DFT results

LiAg3Cl4 (C2/m) by PBE+D3(BJ) (remark: doubtful: the differences between the cells may be largely numerical noise or rounding) → effective mass of electrons 0.31 m0
NbP4 (P4/mmm, tetragonal) by MACE-MPA-0 (machine-learned potential) → formation energy per atom -0.3 eV/atom
TaMoS3Se (P3m1, trigonal), +0.5% (0001) biaxial strain by DFT (LDA) → N(E) within ~0.2 eV of E_F 0.423 states/eV per atom
Hf2Rh (I4/mcm, tetragonal), +2% (100) biaxial strain by AM05 → N(E) within ~0.2 eV of E_F 1.052 states/eV per atom
VSnSe4 (P3m1, trigonal) by PBE+D3(BJ) → a-axis length 3.643 Å, c-axis length 11.81 Å, ρ 5.942 g/cm^3, average nearest-neighbor distance 2.610 Å
HfPtS2Se2 (Pm), -2% uniaxial strain along [010] by GW (G0W0 from PBE) → calculated minimum vertical band gap 1.204 eV
Zr3SiO8 (P2/m) by DFT-r2SCAN → effective mass of electrons 0.73 m0
AuScO2 (R-3m, rhombohedral) by DFT (LDA) → effective mass of electrons 0.31 m0
Y3InN4 (R-3m, rhombohedral) by r2SCAN0 → calculated minimum vertical band gap 3.486 eV
TaAl (Cmmm, orthorhombic) by revTPSS → N(E) within ~0.2 eV of E_F 0.367 states/eV per atom
InGaS3 (Cm, monoclinic) by DFT (LDA) → hole effective mass (harmonic mean over directions) 0.881 m0
Pb2GeSn (P3m1, trigonal) by DFT-PBE → ρ 6.847 g/cm^3, average nearest-neighbor distance 2.835 Å, a-axis length 4.670 Å, c-axis length 15.55 Å, ⟨d⟩ from the Pb site to its 4 NNs 2.904 Å
Sc2AlN3 (Immm, orthorhombic) by PET-OMAD-S+D3(BJ) (machine-learned potential) → mean atomic volume 10 A^3/atom
BN (F-43m), at 4.5 GPa by PBE0 → calculated electronic band gap 6.6 eV [lab value: BN (cubic (zincblende), F-43m) at ambient pressure: band gap = 6.0 eV (indirect)]
Ru4GeSi3 (R3), +3% uniaxial strain along [0001] by DFT-PBEsol → mean atomic volume 13 A^3/atom
MgScTe2I (I-4m2, tetragonal) by GW (G0W0 from PBE) → calculated minimum vertical band gap 2.014 eV
Hf3C2 (P63/mmc, hexagonal) by SCAN (remark: doubtful: it includes the strain energy of another functional's geometry) → formation energy per atom -0.9 eV/atom
IrNi3Si8 (R-3m, rhombohedral), +1.2% (0001) biaxial strain by GFN1-xTB (tight binding) → mean atomic volume 16 A^3/atom
ScBi2FeO6 (R3, rhombohedral) by PBE0 → magnetic moment 0.5 μ_B/atom
La2ScAlO6 (I4/m, tetragonal) by DFT-PBEsol → mean atomic volume 12 A^3/atom
SrZn2 (Fd-3m, cubic) by DFT-PBE → mean atomic volume 23 A^3/atom [lab value: SrZn2 (Imma): volume = 24.28 Å³/atom (diffraction)]
ScInN2 (C2/m), +1.12% shear strain between [100] and [010] by DFT-PBEsol → average nearest-neighbor distance 2.250 Å, shortest Sc–neighbor distance in the first coordination shell 2.216 Å, d_max from Sc to its first coordination shell 2.300 Å
ZrSi5Ge6 (Cm, monoclinic) by DFT-HSE06 → calculated electronic band gap 0.2 eV
3C-aluminium nitride by optB86b-vdW → ν (Hill average) 0.246, empirically predicted hardness H_V 18.36 GPa, polycrystalline longitudinal sound velocity 10.59 km/s, transverse acoustic velocity v_T in polycrystalline form 6.146 km/s, θ_D^el 925.2 K [lab value: AlN (P63mc): Poisson's ratio = 0.25 (ceramic, 298 K), Vickers hardness = 1225 kgf/mm², or 12.01 GPa (298 K), longitudinal speed of sound = 10500 m/s (ceramic), transverse speed of sound = 6.27 km/s (ceramic, density 3.23 g/cm3), Debye temperature = 1150 K (298 K)]